Simulation summary

bulk Janus 3R-MoSSe, 2D form, 1-layer; DFT (LDA); calculated band gap Eg 1.8 eV; vs measured: MoSSe (P3m1): band gap = 1.96 eV (film, 1 layer, 13 K, scanning tunnelling spectroscopy)
ZnSiPAs in R3m, Li substituting for Zn, 1 in 7; rev-vdW-DF2; ΔE_sub -0.3 eV